Simulation summary

When Ca2PbBr6 (C2/m) is calculated with SevenNet-l3i5+D3(BJ) (machine-learned potential), the average volume per atom is 33.1 Å^3/atom.

When the (001) surface of FeZn2 (Cmcm, orthorhombic) (6.3-Å-thick slab) is calculated with DFT (r2SCAN) (remark: doubtful), the spin polarization ratio near the Fermi energy is -53.55 %.

When Si at the C position (Si_C) (next to 2 Ti and 4 Zr) in ZrTi2C3 (I4/mmm, tetragonal) (substitution level 1/15) is calculated with DFT (LDA) (remark: doubtful: it includes the strain energy of another functional's geometry), the ΔE_sub is 3.43 eV.

When Si at the Ge position (Si_Ge) (8-fold site) in Y2Pt4InGe3 (C222, orthorhombic) (substitution level 1/9) is calculated with DFT (PBEsol), the ΔE_sub is -0.20 eV.

We ran DFT (r2SCAN) on L12 MnPt3 and found that its electronic density of states near the Fermi level (within about 0.4 eV) is 0.661 states/eV per atom, its spin polarization ratio near the Fermi energy is 13.96 % and its largest on-site spin moment is 3.982 μB. In the lab, it shows an ordered moment of 3.6 μB (for Mn, 77 K, neutron diffraction with magnetization).

When CaZnIn5 (P4/mmm, tetragonal) is calculated with r²SCAN+rVV10+SOC, the electronic density of states near the Fermi level (within about 0.4 eV) is 0.388 states/eV per atom.

We ran DFT (r2SCAN) on a neutral Hf vacancy in Hf2MnIr (Fm-3m) (32-atom cell) and found that its electronic density of states near the Fermi level (within about 0.4 eV) is 0.661 states/eV per atom.

When a (110) film of WMoGe4 (about 9 Å thick) is calculated with DFT (PBEsol), the work function φ is 4.46 eV.

When Si at the Ga position (Si_Ga) (site 1 of 2) in Cu11Ga3 (Pm, monoclinic) (substitution level 1/6) is calculated with hybrid DFT (HSE06), the electronic density of states near the Fermi level (within about 0.4 eV) is 0.235 states/eV per atom.

We ran DFT (r2SCAN) on the (100) surface of CdHg2SeO6 (P-1, triclinic) (11.9-Å-thick slab) and found that its avg. NN distance rNN is 1.863 angstrom, its film thickness (nucleus to nucleus) is 11.20 angstrom and its minimum nearest-neighbour distance is 1.623 angstrom.

We ran hybrid DFT (HSE06) on As at the P position (As_P) in Al4N3P (Pm, monoclinic) (substitution level 1/4) and found that its calculated largest gap near EF is 1.194 eV and its calculated electronic gap between occupied and empty levels is 1.194 eV.

We ran rev-vdW-DF2 on a 2D form of HfS2Br2 (C2/m, monoclinic) (thickness 1 layer) and found that its cleaving energy is 0.21 J/m^2.

When the (001) surface of BaAs2P (C2/m) (9.0 Å film) is calculated with HSEsol, the valence band maximum below the vacuum level is 2.58 eV.

We ran MACE-MPA-0 (machine-learned potential) on the (11-20) surface of ZrAuCu (P-6m2, hexagonal) (8.9-Å-thick slab) and found that its E_surf is 1.54 J/m^2.

When the (11-20) surface of CaZnPH (R-3m, rhombohedral) (6.0-Å-thick slab) is calculated with DFT (LDA), the valence band maximum below the vacuum level is 3.99 eV.

When the (001) surface of FeGeO3 clinopyroxene (C2/c) (10.0 Å film) is calculated with DFT (r2SCAN), the conduction band minimum below the vacuum level is 4.48 eV.

When a neutral P vacancy in Ba5SbP2 (Fmmm) (32-atom cell, from the pure elements) is calculated with hybrid DFT (HSE06) (remark: doubtful: it includes the strain energy of another functional's geometry), the E_form is 3.45 eV.

We ran r²SCAN+rVV10 on Zn4Te3Se (I4mm) and found that its bulk modulus B0 is 23 GPa.

When the (11-20) surface of TlCdAsBr6 (P312, trigonal) (6.9-Å-thick slab) is calculated with DFT (PBEsol), the valence band maximum below the vacuum level is 6.72 eV.

We ran optPBE-vdW on Ta2V2Cr3W5Mo4 (I-42m, tetragonal) and found that its electronic density of states near the Fermi level (within about 0.4 eV) is 0.548 states/eV per atom.

We ran WC on a neutral Hf vacancy (V_Hf) in HfTiN2 (P63/mmc, hexagonal) (relative to the pure elements, supercell of 32 atoms) (remark: doubtful: it includes the strain energy of another functional's geometry) and found that its E_form is 4.50 eV.

We ran DFT (r2SCAN) on Ta3NbSn2O12 (P1, triclinic) and found that its E_form is -2.70 eV atom⁻¹.

When a (10-10)-oriented slab of MgPd3Cu2 (approximately 7 Å thick, {211} in cubic notation) is calculated with DFT (PBEsol), the a is 4.253 angstrom, the cell parameter along the b axis is 5.216 angstrom, the avg. NN distance rNN is 2.531 angstrom and the vertical distance between the top and bottom atoms is 5.869 angstrom.

We ran BLYP+D3 on NaLiN6 (P2/m, monoclinic) (remark: doubtful: it includes the strain energy of another functional's geometry) and found that its ΔH_mix relative to LiN3 (C2/m) and NaN3 (C2/m) is 11.35 meV/atom.